{"formula": "Zr9W4B", "sg": "No. 194", "xc": "r2SCAN", "maximum ρλ over the transport axes [×10⁻¹⁶ Ω m²]": 40.3}
{"formula": "GeSe", "sg": "R3m", "xc": "HSE06", "theoretical bandgap energy [eV]": 0.61, "lab value": "GeSe (Pnma): band gap = 1.0 eV (single crystal, optical absorption)"}
{"formula": "Li2LaNpO2Se2", "sg": "No. 99", "xc": "r2SCAN", "density of states effective mass for electrons [m0]": 0.54, "conduction band effective density of states Nc at room temperature [cm^-3]": 1e+19, "energy offset of the next same-spin conduction band [eV]": 0.20, "hole mass [m0]": 23, "hole density-of-states effective mass [m0]": 20, "VB effective density of states at room temperature [cm^-3]": 2.2e+21}
{"formula": "Y3ScO6", "sg": "No. 148", "xc": "HSE06", "theoretical bandgap energy [eV]": 6.22}
{"formula": "Pd8AuSi2", "sg": "No. 71", "xc": "r2SCAN", "maximum ρλ over the transport axes [×10⁻¹⁶ Ω m²]": 17.2}
{"formula": "C22H32N2NiO10", "sg": "No. 1", "xc": "HSE06", "theoretical lowest direct bandgap [eV]": 4.55}
{"formula": "IrSbAs", "sg": "No. 14", "xc": "r2SCAN", "As NQCC (absolute value) [MHz]": 88.6, "highest ν_NQR(As) [MHz]": 47.5}
{"formula": "Sr2Pd5Au5", "sg": "Pmmm", "xc": "r2SCAN", "enthalpy of formation [eV atom⁻¹]": -0.54}